Compound & Space group & System & Theory & Remark & Highest zone-center phonon frequency [cm-1] & expt. \\
\hline
Zn2LaSi2 & P4/mmm & - & HSE & without LO-TO splitting & 442 & - \\
InS (indium(II) sulfide) & C2/m, no. 12 & - & rVV10 & without LO-TO splitting & 287 & InS (Pnnm): highest zone-centre phonon = 317.6 cm⁻¹ (single crystal, 300 K, Raman scattering) \\
CsLiHfBr$_4$Cl$_2$ & C2, no. 5 & - & PET-MAD-S 1.6 (machine-learned potential) & without LO-TO splitting & 295 & - \\
Mg4As2O & I4/mmm & - & MACE-MPA-0 (machine-learned potential) & without LO-TO splitting & 436 & - \\
PdO$_2$ (palladium(IV) oxide) & P-3m1, no. 164 & - & r²SCAN+D3(BJ) & without LO-TO splitting & 595 & - \\
MgSnO$_2$ & I4mm, no. 107 & +1% biaxial strain parallel to (100), zero out-of-plane strain & rVV10 & without LO-TO splitting & 543 & - \\
ScB$_3$N$_4$ & P-43m, no. 215 & - & PET-OMAD-S (machine-learned potential) & without LO-TO splitting & 1004 & - \\
Ga3AlBi3As & Pm & - & MACE-MPA-0 (machine-learned potential) & without LO-TO splitting & 286 & - \\